At the rSCAN level, LiAgTaNbO₆ (R3) shows an energy of formation of -2.47 eV per atom.
According to MACE-MPA-0 (machine-learned potential), ScGeS (P4/nmm) has a bulk modulus of 80 GPa.
At the GGA-PBEsol level, AuSn₂ (R-3m) shows a volume of 24.7 Å³ per atom. Measurements on AuSn2 (Pbca) find a volume of 23.88 Å³/atom (diffraction).
According to PET-MAD-S 1.6 (machine-learned potential), BeCdSSe (Pmc21) has an energy of formation of -0.92 eV per atom.
At the HSE level, ScAs₃Se₂Te₄ (R3m) shows a calculated band gap of 0.83 eV.
At the GGA-PBEsol level, Li₂InGaSe₄ (I-4) shows a volume of 24.4 Å³ per atom.
At the optPBE-vdW level, Si₃CGe₂ (I-4m2) shows a volume of 17.7 Å³ per atom.
According to r²SCAN, AuAgCu (Imm2) has an energy of formation of 0.00 eV per atom.